C14 Be2V was studied in HSE06, where its volume per atom equals 9.5 Å^3/atom.
Cu2ZnSnSe3S (space group Cm, monoclinic) was studied in BEEF-vdW, where its formation energy per atom equals -0.42 eV/atom.
GaAl2P2As (space group I-4m2, tetragonal) was studied in M08-HX, where its computed bandgap energy equals 4.14 eV.
Within PBEsol, MgCdZn4O6 (space group P3m1, trigonal) is found to have a c13 of 100.6 GPa, a c33 of 201.6 GPa, a c44 of 27.62 GPa, a VRH Poisson's ratio of 0.379, a v_L (polycrystal) of 5.657 km/s and a polycrystalline transverse sound velocity of 2.494 km/s.
Within HSE06+D3, β-gallium(II) sulfide (space group P6_3/mmc, hexagonal) (remark: without LO-TO splitting) is found to have an ω_max(Γ) of 370 1/cm. When it is measured, the highest zone-centre phonon is 360.6 cm⁻¹ (β, single crystal, 298 K, A1g, highest Raman-active mode, Raman scattering).
Within HSE06, tungsten trioxide (WO3) (space group Pbcm, orthorhombic) (-0.75% axial strain in the [100] direction) is found to have a volume per atom of 13.8 Å^3/atom. Experimentally, unstrained WO3 (P21/c) has a volume of 13.22 Å³/atom (diffraction).
Within r2SCAN, TiCu7 (space group Fm-3m, cubic) (fixed TiIr7 cell) (remark: doubtful) is found to have a largest on-site spin moment of 1.158 μ_B.
TiZrV2Si2 (space group I4mm) was studied in MACE-MPA-0 (machine-learned potential), where its lowest zone-centre optic mode frequency (negative when imaginary) equals 141.5 1/cm.